Calculated properties

ZrTaB4 (P6/mmm, no. 191) by DFT (r2SCAN) → volume 10 Å³ per atom
Fe2CuAl (I4/mmm, no. 139) by DFT (PBE) → density 6.86 g/cm³, energy above competing phases 42 meV/atom, cohesive energy 4.35 eV/atom, states at Fermi level 0.45 per eV per atom
antimony trifluoride (SbF3) (R-3, no. 148) by HSE06+D3 → volume 17 Å³ per atom; vs lab value: SbF3 (Ama2): volume = 16.76 Å³/atom (diffraction)
tristrontium uranate (Sr3UO6) (P21/c, no. 14) by DFT (PBE) → density 6.01 g/cm³, energy above competing phases 22 meV/atom, cohesive energy 6.09 eV/atom